DFT results

MgZnO2 (P3m1), (11-20) surface, 8.2 Å film | r2SCAN meta-GGA | theoretical smallest direct gap: 2.462 eV; vs experiment: MgZnO2 (alloy, P63mc): band gap = 4.5 eV (film)
In$_{3}$AsSb$_{2}$(0 1 0) slab (No. 44), thickness t = 20.3 Å | r2SCAN meta-GGA | theoretical smallest direct gap: 0.397 eV